Simulation summary

When LiFeGe2O6 [C2/c] is calculated with r2SCAN+U, the bulk modulus B_0 is 92 GPa. We ran DFT (r2SCAN) on Y4TiIr5 [P4/mmm] and found that its bulk modulus B_0 is 153 GPa. When V6CrRh [Cmmm] is calculated with DFT (r2SCAN), the bulk modulus B_0 is 179 GPa. When HfGeTe3 [Pnma] is calculated with r2SCAN+rVV10, the bulk modulus B_0 is 22 GPa. We ran r2SCAN+rVV10 on InSn2Bi [I-42d] and found that its bulk modulus B_0 is 39 GPa. When Nb9MoO25 [C2] is calculated with r2SCAN+U, the bulk modulus B_0 is 161 GPa. When La6PtS5 [C2/m] is calculated with r2SCAN+rVV10, the bulk modulus B_0 is 82 GPa. When CuSn4 [P4/mmm] is calculated with DFT (r2SCAN), the bulk modulus B_0 is 60 GPa. When SrCo2Ge2 [I4/mmm] is calculated with DFT (r2SCAN), the bulk modulus B_0 is 71 GPa. When ZnBe2S3 [Fdd2] is calculated with DFT (r2SCAN), the bulk modulus B_0 is 90 GPa. We ran r2SCAN+U on Co2(AsO4)Cl [P21/m] and found that its bulk modulus B_0 is 87 GPa. When ordered SrMg0.5Zn1.5Au2 [P-4m2] is calculated with DFT (r2SCAN), the bulk modulus B_0 is 67 GPa. When LaRu2Si2N [I4/mmm] is calculated with DFT (r2SCAN), the bulk modulus B_0 is 183 GPa. We ran r2SCAN+rVV10 on La3ScO [Pm-3m] and found that its bulk modulus B_0 is 60 GPa. We ran DFT (r2SCAN) on BiRuSe [P21/c] and found that its bulk modulus B_0 is 118 GPa. Experimentally, CaFeSi2O6 (C2/c) has a bulk modulus of 117 GPa (monoclinic clinopyroxene, single crystal, 300 K, single-crystal XRD in diamond anvil cell). When hedenbergite (CaFeSi2O6) is calculated with r2SCAN+U, the bulk modulus B_0 is 117 GPa.